ZB InP / GW (G0W0@PBE) / theoretical E$_{gap}$: 1.0 eV [measured: band gap 1.41 eV (zincblende, 0 K)]
Mg3P in Pm-3m / LDA (VWN) / theoretical E$_{gap}$: 0.0 eV
InSbSeTe$_{2}$, sheet / HSE06@PBE / theoretical E$_{gap}$: 1.1 eV
CaMg$_{2}$Sb$_{2}$ in P-3m1, #164, ε$_{biax}$ = +2.4% in the (10-10) plane / GW (G0W0@PBE) / theoretical E$_{gap}$: 1.4 eV
ordered HfSn$_{0.5}$Si$_{0.5}$O$_{4}$ in I-4m2, #119, -4.5% biaxial strain in (110), no Poisson relaxation / r2SCAN meta-GGA / theoretical E$_{gap}$: 4.9 eV
hexagonal GeSb$_{4}$Te$_{7}$ in P-3m1, #164 / HSE06@PBE (remark: doubtful: the step to a band edge, which was taken from another method's bands, may not hold here) / theoretical E$_{gap}$: 0.2 eV [measured: GeSb4Te7 (amorphous): optical gap 0.5 eV (film, optical transmission)]
Ge$_{3}$Ni$_{2}$Pt$_{4}$ in Amm2, #38, under uniaxial strain of -0.5% in the [001] direction / DFT (PBEsol) / theoretical E$_{gap}$: 0.0 eV
LaOS in Cmce, #64, under uniaxial strain of -0.75% in the [100] direction / r²SCAN0 / theoretical E$_{gap}$: 3.4 eV [measured: LaOS (Cmce): optical gap 2.56 eV (the onset of absorption within the sulphur pairs, at an unstated temperature, by diffuse reflectance, on a powder)]